VSnS4 [Cmmm]
functional: PBEsol
atomic volume: 20.2 Å^3/atom

titanium orthosilicate [Cmmm]
functional: rigid-ion Morse (force field)
atomic volume: 9.4 Å^3/atom

PdMg [P4/mmm]
functional: PET-MAD-S 1.6 (machine-learned potential)
remark: doubtful: it relaxed to a cell whose proportions differ from the given one's by over 8%
atomic volume: 15.7 Å^3/atom
lab value: PdMg (Pm-3m): volume 15.78 Å³/atom (diffraction)

W3Ti2Al4 [C222]
functional: MACE-MPA-0 (machine-learned potential)
atomic volume: 15.6 Å^3/atom